Simulation summary

* B2 IrAl in Pm-3m: r2SCAN meta-GGA calculated band gap E_g 0.00 eV
* SiGe (11-20) in P3m1, H-terminated 5.9 Å slab: GGA-PBEsol calculated band gap E_g 1.42 eV; vs lab value: Si0.5Ge0.5 (alloy, amorphous): optical gap = 1.45 eV (film, hydrogenated a-Si,Ge:H, about 50 at.% Ge, glow discharge, Tauc plot)
* zincblende ZnS: GW (G₀W₀@PBE) calculated band gap E_g 2.99 eV; vs lab value: band gap = 3.6 eV (β, 0 K)
* KSn2AsBr2 (11-20) in P-6m2, 8.3 Å thick film: GGA-PBE calculated band gap E_g 0.63 eV
* WMoS2Se2 in Cm, 2D form, 2 monolayers: PBE+D3(BJ) calculated band gap E_g 1.20 eV; vs lab value: WMoS2Se2 (alloy, P63/mmc): optical gap = 1.74 eV (nanostructure, UV-Vis absorbance)
* KAgSiO3 (001) in C2/c, 10.0 Å thick film: GGA-PBE calculated band gap E_g 2.23 eV
* α-Zr in P63/mmc, (11-20) surface, 6.4 Å film: r2SCAN meta-GGA calculated band gap E_g 0.00 eV; vs lab value: bulk Zr (P63/mmc): band gap = 0 eV (a metal, no gap)
* hexagonal Pd2Ge in P-62m: SCAN calculated band gap E_g 0.00 eV
* SnAl2 in P6222: r2SCAN+SOC calculated band gap E_g 0.00 eV
* w-InN: HSEsol calculated band gap E_g 0.51 eV; vs lab value: band gap = 0.7 eV (photoluminescence)
* MgCdZn2O4 (010) in Amm2, 4.0 Å thick film: revPBE calculated band gap E_g 0.00 eV
* CoNiAl2 (100) in Pmma, 4.0 Å thick film: BLYP calculated band gap E_g 0.00 eV
* TaNbCN in R3m, (11-20) surface, 9.5 Å film: optB88-vdW calculated band gap E_g 0.00 eV
* PdTaNbSe6 in Cm, 2D form, 1 ML: DFT-LDA calculated band gap E_g 0.00 eV
* CsCl-type CsBr in Pm-3m: B3PW91 calculated band gap E_g 5.87 eV; vs lab value: band gap = 7.3 eV
* CaCdC2O6 in P21/c: PBE+D3(BJ) calculated band gap E_g 3.87 eV
* HfZrO4 (010) in P21/m, 5.4 Å thick film: HSE06@PBE calculated band gap E_g 5.11 eV
* Li2TaNbO6 in R3: LAK calculated band gap E_g 4.12 eV
* Ca3Ag3AsP2 in P-62m: r2SCAN meta-GGA calculated band gap E_g 0.00 eV
* corundum-type Ga2O3: HSE06@PBE calculated band gap E_g 4.41 eV; vs lab value: band gap = 5.1 eV (α, corundum)
* NbVO5 (010) in Cm, 9.3 Å thick film: SCAN calculated band gap E_g 2.03 eV
* FeCo2Si6 (10-10) in P-3m1, 6.5 Å thick film: WC (remark: doubtful) calculated band gap E_g 0.00 eV
* Sn2SSe3 in P-3m1: HSE06 hybrid DFT calculated band gap E_g 1.19 eV
* PbCdSSe (11-20) in R3m, 6.0 Å thick film: GGA-PBEsol calculated band gap E_g 1.40 eV
* Pb2TeS in R-3m: HSE06 hybrid DFT calculated band gap E_g 1.05 eV
* La2Sn (10-10) in P63/mmc, 19.7 Å thick film: r2SCAN meta-GGA calculated band gap E_g 0.00 eV
* SiSn (001) in Pmma, H-terminated 12.2 Å slab: rSCAN calculated band gap E_g 0.52 eV
* ZrSnSe4 in C2/m, 2D form, 2 monolayers: LDA (VWN) calculated band gap E_g 0.00 eV
* SnS2 in Fd-3m: HSE06@PBE calculated band gap E_g 1.94 eV; vs lab value: SnS2 (hexagonal, P-3m1): band gap = 2.3 eV
* chalcopyrite AgGaSe2 (110), 8.6 Å thick film: PW91 calculated band gap E_g 1.29 eV; vs lab value: bulk AgGaSe2 (chalcopyrite, I-42d): band gap = 1.74 eV (direct)
* InSbSTe2 in R3m, 2D form, 2 monolayers: LDA (VWN) calculated band gap E_g 0.00 eV
* anatase TiO2 (100) in I41/amd, 3.8 Å thick film: GGA-PBEsol calculated band gap E_g 2.58 eV; vs lab value: bulk TiO2 (anatase, I41/amd): band gap = 3.2 eV (bulk value)